First-principles data

MnNbO4 (P-1)
functional: a Pourbaix diagram (r2SCAN+U, with tabulated energies of ions and oxides)
peak proportion of atoms other than oxygen and hydrogen passing into solution or the gas phase in the 1.23 to 1.8 V window at pH 0: 50 %
Pilling–Bedworth ratio for the O-containing solids formed at the material's least stable point from 1.23 to 1.8 V at pH 0: 0.6
maximum Pourbaix decomposition energy at pH 0 from 1.23 to 1.8 V: 0.24 eV per atom